crystal & symmetry & case & functional & remark & result & lab value \\
\hline
magnesioferrite (Fe$_{2}$MgO$_{4}$) & - & - & HSE06 & - & theoretical energy band gap 2.48 eV & - \\
Mg28Cd2ZnGeO32 & I4/mmm & - & r²SCANh & - & theoretical band-gap energy (incl. SOC) 3.15 eV; density ρ 4.17 g/cc; E$_{compound}$ − E$_{competing}$ phases 94 meV per atom & - \\
cubic intermetallic Ca$_{3}$Ni$_{4}$Sn$_{4}$ & I$\bar{4}$3m & - & r²SCAN & - & modulus of rigidity 27 GPa; Young's modulus E 74 GPa & - \\
hexagonal intermetallic BaPt$_{2}$In$_{3}$ & P6/mmm & - & r²SCAN & - & magnetization M 0.00 μ_B/atom & - \\
La2MgMnO6 & R-3 & interstitial He & r²SCAN & in a cell of 20 atoms & binding energy of a single interstitial He atom -2.06 eV; effective volume of one added helium atom 6.5 Å³ & - \\
α'-Sr$_{2}$SiO$_{4}$ & - & - & r²SCAN+rVV10 & - & formation energy -3.35 eV atom⁻¹ & formation enthalpy = -2305 kJ/mol (orthorhombic, 298 K) \\
orthorhombic CaNb$_{2}$O$_{6}$ (calcium niobium oxide) & Pbcn & - & r²SCAN & - & formation energy -3.13 eV atom⁻¹ & formation enthalpy = -2664 kJ/mol, or -3.068 eV/atom (powder, 298.15 K) \\
monoclinic Bi$_{2}$Se$_{3}$O$_{10}$ & C2/c & element: Se & r²SCAN-L & - & mean shielding of ⁷⁷Se 442 ppm; spread of ⁷⁷Se's shielding between its sites 294 ppm & - \\
rhombohedral Sc$_{5}$Zr$_{3}$N$_{8}$ (scandium zirconium nitride) & R$\bar{3}$m & - & PBEsol & - & average volume per atom 11.4 Å^3/atom & - \\
K2ZnAlF7 & Imma & - & r²SCAN & - & density ρ 3.39 g/cc; E$_{compound}$ − E$_{competing}$ phases 4 meV per atom; E$_{coh}$ 4.44 eV atom⁻¹ & - \\
rhombohedral SrBa$_{2}$TeO$_{6}$ & R$\bar{3}$ & - & derived from HSE06, and from the study of self-trapping (r²SCAN, with the carrier's self-interaction removed), with any spin-orbit correction & - & theoretical electron polaron level relative to the valence band maximum, with any spin-orbit correction to E$_{g}$ 2.95 eV & - \\
(11$\bar{2}$0) hexagonal Ba$_{3}$BO$_{3}$As surface & P6$_{3}$/mmc & - & G0W0 from r²SCAN, with the vacuum from r²SCAN & - & IP (G0W0) 4.26 eV; EA (G0W0) 1.30 eV & - \\
trigonal intermetallic Rh$_{2}$Cu & P$\bar{3}$m1 & - & r²SCAN+D4 & - & average volume per atom 13.0 Å^3/atom & - \\
orthorhombic BaCaSi (barium calcium silicide) & Pnma & - & the Wannier-Mott model (on r²SCAN's masses and permittivity) & by the Wannier-Mott model & theoretical exciton binding energy included in the optical gap 0.01 eV & - \\
monoclinic HgP (mercury phosphide) & C2/m & - & r²SCAN & - & ε$_{static}$ (point-charge screening) 14.9 & - \\
Nb3Te2 & I4/mmm & - & vdW-DF3-opt2 & - & exfoliation energy 29.58 meV Å⁻² & - \\
cubic Ti$_{3}$NbN$_{4}$ (titanium niobium nitride) & Pm$\bar{3}$m & - & r²SCAN & - & average volume per atom 9.8 Å^3/atom & - \\
(001) tetragonal intermetallic La$_{5}$Ga$_{2}$Bi surface & I4/mcm & - & r²SCAN+rVV10 & - & work function 3.36 eV & - \\
In3AlAs4 & P-43m & interstitial S & the study of a defect (r²SCAN+rVV10, against HSE06's band edges) & - & defect formation enthalpy at mid-gap E$_{F}$ under the growth conditions most favourable to the defect 2.18 eV & - \\
orthorhombic intermetallic BaAu & Pnma & - & r²SCAN+rVV10 & - & magnetization M 0.00 μ_B/atom & - \\
orthorhombic intermetallic BaRhBi & Pnma & - & r²SCAN & - & average volume per atom 27.1 Å^3/atom & - \\
rhombohedral Zr$_{4}$O (zirconium oxide) & R$\bar{3}$ & (2$\bar{1}$$\bar{1}$6) slab & r²SCAN & - & surface formation energy 1.84 J m-2 & - \\
tetragonal GaMg$_{2}$PN$_{4}$ & I$\bar{4}$ & - & HSE06 & - & theoretical energy band gap 4.60 eV & - \\
SrO2 & Immm & - & DD-r²SCANH with spin-orbit coupling & - & theoretical energy band gap 6.17 eV & - \\